Simulation summary

Formula & Symmetry & System & Method & Remark & Result & measured \\
\hline
orthorhombic Cu2HgSiS2Se2 & Fmm2 & - & r²SCAN & - & bulk modulus B_0 71 GPa & - \\
tetragonal Na2HgGeS4 & I-42m & - & PET-OMAD-S+D3(BJ) (machine-learned potential) & without LO-TO splitting & highest-frequency Γ mode without LO–TO splitting 398 cm⁻¹ & - \\
tetragonal Pd3Ag2 & P4/mmm & (001) in-plane biaxial strain of +2% & PBEsol & doubtful & electronic DOS in a window of about ±0.2 eV centered on the Fermi energy 0.866 states/eV per atom; E_strain 4.884 meV atom⁻¹ & - \\
NbTa2SiC4 & P3m1 & - & LAK & - & average volume per atom 13.5 Å3/atom & - \\
Ba2SrIn3Sn3H3 & R3 & - & HSE06 & - & calculated direct band gap 0.985 eV; optical transition energy (median) 2.962 eV & - \\
orthorhombic Fe3Pd3Co2 & Pmmm & - & PBEsol & - & average volume per atom 12.5 Å3/atom & - \\
monoclinic H4NiO2F2 & C2/m & - & LAK & - & magnetic moment 0.22 μB/atom & - \\
monoclinic V5Pd & C2/m & - & MEAM (force field) & doubtful: it relaxed to a cell whose proportions differ from the given one's by over 8% & isotropic shear modulus μ (Hill approximation) 48.54 GPa; Hill-averaged Young's modulus 133.3 GPa; Poisson's ratio from the Hill-averaged bulk and shear moduli 0.373; polycrystalline longitudinal sound velocity 5.813 km s⁻¹; isotropic aggregate V_S 2.615 km s⁻¹; Debye temperature Θ_D from the average sound velocity 363.6 K & - \\
orthorhombic Ca3YNP2 & Immm & +0.75% uniaxial strain parallel to [001] & PBEsol & - & average electron effective mass 0.24 m_e & - \\
CsCl-type ScRu & - & - & r²SCAN & - & electronic DOS in a window of about ±0.2 eV centered on the Fermi energy 0.852 states/eV per atom; mean magnitude of the group velocity on the Fermi surface 5.637 10⁵ m/s; isotropic shear modulus μ (Hill approximation) 56.55 GPa; Hill-averaged Young's modulus 150.9 GPa; elastic stiffness c11 257.3 GPa; elastic stiffness c12 98.94 GPa & Young's modulus 155 GPa (B2) \\
cubic SrPbGe2O6 & Fm-3m & -0.75% uniaxial strain parallel to [111] & SCAN0 & - & calculated direct band gap 3.047 eV & - \\
orthorhombic Ti3VRu2Si4 & Amm2 & - & PBEsol & - & average volume per atom 14.0 Å3/atom & - \\
hexagonal CaAgAs & P-6m2 & - & SCAN & - & average volume per atom 22.7 Å3/atom & CaAgAs (P-62m): volume 21.32 Å³/atom (diffraction) \\
tetragonal Ti3Pd5 & P4/mmm & under 5 GPa & PBEsol & - & average volume per atom 14.7 Å3/atom & - \\
orthorhombic FeMnSb2O8 & Cmmm & - & PBEsol+DMFT & - & largest long-lived d-shell local moment in the paramagnetic state 4.733 μ_B; max. instantaneous d moment 4.759 μ_B & - \\
Sc4AuNi2Zn & R-3m & - & HSE06 & - & average volume per atom 17.5 Å3/atom & - \\